Calculated properties

| Compound | Symmetry | Method | Average volume per atom [Å³/atom] | experiment |
|---|---|---|---|---|
| PdPtZn | I4mm | r²SCAN | 14 | - |
| Rh2PbTl2O6 | C2/m | r²SCAN | 15 | - |
| LaRhAl4Ge2 | P4/mmm | r²SCAN | 19 | - |
| Al9Ag6La2 | P6/mmm | r²SCAN | 21 | - |
| LaRh6SiSb3 | P-6m2 | r²SCAN | 17 | - |
| Pd2SrF6 | C2/m | r2SCAN+rVV10 | 16 | - |
| MgIn2Ga | P4/mmm | r²SCAN | 22 | - |
| Au3AgSr2Sb4 | P-4m2 | r2SCAN+rVV10 | 25 | - |
| ordered Mg0.5Zn1.5Al | C2/c | r²SCAN | 16 | - |
| LiTlTcCl6 | P-31c | r2SCAN+rVV10 | 27 | - |
| PtNiLa2C | P4/mmm | r²SCAN | 20 | - |
| Ga5ZnAg2 | C2/m | r²SCAN | 17 | - |
| Nb2GeSiSb2 | P-4m2 | r²SCAN | 19 | - |
| CuP4O11 | P-1 | r2SCAN+U | 12 | volume 12.28 Å³/atom (diffraction) |
| InNi6Zr | P4/mmm | r²SCAN | 13 | - |
| Tl2RbBr3 | Immm | r2SCAN+rVV10 | 37 | - |
| IrTlCs2Br6 | Fm-3m | r2SCAN+rVV10 | 34 | - |
| Ga3Nb2 | P4/m | r²SCAN | 16 | - |
| SrZnS2O8 | R-3 | r²SCAN | 12 | - |
| half-Heusler HfRhAs | F-43m | r²SCAN | 18 | - |
| MoAgTlCl6 | P2_1 | r2SCAN+U+rVV10 | 26 | - |
| Cu6CmO8Cl | Fm-3m | r²SCAN | 12 | - |
| VSiTe3 | P-1 | r2SCAN+rVV10 | 28 | - |
| Zn2Mg6Ca | P4/mmm | r²SCAN | 22 | - |
| OsSrLi2Cl8 | P-1 | r2SCAN+rVV10 | 24 | - |
| Zn2Sn2SbAs3 | C2 | r2SCAN+rVV10 | 26 | - |
| C5H4BrCl2CuN | C2/c | r2SCAN+rVV10 | 15 | - |
| Zr4LaS8 | R-3m | r²SCAN | 24 | - |
| SnIr2Mg | Fm-3m | r²SCAN | 16 | - |
| FeNi2 | I4/mmm | r²SCAN | 11 | - |
| Al5Ir6Nb | Immm | r²SCAN | 14 | - |
| CdCeRbTe3 | Cmcm | r2SCAN+rVV10 | 37 | - |